[HSE06] ferroelectric LiTaO₃ in R3c, #161: calculated least direct gap = 5.41 eV, calculated band gap with spin-orbit coupling = 5.26 eV [experimental value: smallest direct gap = 4.9 eV (298 K), band gap = 4.7 eV]
[r2SCAN] HfTiO₄ in P2/c, #13: calculated band gap = 3.65 eV [experimental value: HfTiO4 (orthorhombic, Pbcn): optical gap = 3.42 eV (film, annealed, indirect allowed transition, XPS Hf:Ti 0.38:0.62, optical absorption)]
[an optimally tuned hybrid with spin-orbit coupling and HSE06's permittivity] Ag₃AsO₄ in P3̄m1, #164, permittivity: HSE06: calculated band gap = 2.37 eV [experimental value: Ag3AsO4 (P-43n): optical gap = 1.55 eV (from a Tauc plot for direct transitions, at an unstated temperature, by diffuse reflectance, on a powder)]
[r2SCAN+DMFT at 600 K] In₃VO₆ in R3, #146, double counting: following, bands: r2scan, kelvin: 600: magnetic ions' share of the states at the poorer edge of the gap by DMFT, taken as 0 if there is no gap or a wide band sets it = 77 %
[r2SCAN] ZrCo₆Ge₆(112̄3) surface in P6/mmm, #191, spin-restricted: surface energy = 1.85 J/m2
[r2SCAN] Tc₂Si in P2₁/m, #11: formation energy = -0.28 eV/atom
[r2SCAN] HfFe4As2 in P42/mnm, (210) surface: surface energy = 1.37 J/m2
[HSE06] Ca₂As₃ in P2/c, #13: calculated band gap = 0.65 eV
[HSE06] Sb2TeSe2 in R-3m: calculated least direct gap = 0.76 eV
[HSE06] CuCd₂GaTe₄ in I4̄2m, #121: calculated band gap = 1.29 eV
[the RPA on the volume (on r2SCAN's orbitals)] Li₂BiS₃ in P1̄, #2: volume by the RPA = 21.32 Å³ per atom
[HISS] SrCa₃O₄ in Pm3̄m, #221: calculated band gap by HISS = 5.88 eV, calculated excess of the least direct gap over the band gap by HISS = 0.00 eV